Simulation summary

When PbSbO2Br [P21/m] is calculated with LDA, the atomic volume is 21.2 Å³/atom. When Ba3In4O9 [R3] is calculated with MACE-MPA-0+D3(BJ) (machine-learned potential), the atomic volume is 15.8 Å³/atom. We ran r2SCAN on RbKCa2Sb2 [P4mm] and found that its atomic volume is 40.2 Å³/atom. When BaSr2CdTe4 [P2/m] is calculated with MACE-MPA-0 (machine-learned potential), the atomic volume is 37.4 Å³/atom. We ran HSE06 on WAs2 [C2/m] (biaxially strained by +2.4% in the (010) plane) and found that its atomic volume is 17.2 Å³/atom. When Ge3Si11 [R3m] ([1-100] axis strained uniaxially by +2.4%) is calculated with GFN1-xTB (tight binding), the atomic volume is 22.7 Å³/atom. When LuAlSi2 [P-3m1] is calculated with SevenNet-l3i5 (machine-learned potential), the atomic volume is 19.2 Å³/atom. When PdPtF6 [R-3] ([0001] axis strained uniaxially by -1%) is calculated with MACE-MPA-0 (machine-learned potential), the atomic volume is 14.7 Å³/atom. Experimentally, unstrained PdPtF6 (R-3) has a volume of 13.11 Å³/atom (diffraction). When Sn2S3Te [Pm] is calculated with r²SCAN+D3(BJ), the atomic volume is 26.0 Å³/atom. We ran CHGNet 0.3.0 (machine-learned potential) on Pb2SeTe [R-3m] (biaxially strained by +3% in the (0001) plane) and found that its atomic volume is 32.9 Å³/atom. We ran WC on SrCaPt3Zn [R3m] and found that its atomic volume is 18.9 Å³/atom. When MgSnO2 [I4mm] (biaxially strained by -0.5% in the (100) plane) is calculated with r²SCAN+D3(BJ), the atomic volume is 16.6 Å³/atom. We ran HSE06 on PbAl4Sb4S [R3m] and found that its atomic volume is 30.5 Å³/atom. When WSn2S5Te [P3m1] is calculated with HSE06+D3(BJ), the atomic volume is 20.4 Å³/atom. We ran rSCAN on YRhPO [P4/nmm] and found that its atomic volume is 15.5 Å³/atom. We ran PET-OMAD-S (machine-learned potential) on TiCuAl4 [P3m1] and found that its atomic volume is 15.3 Å³/atom.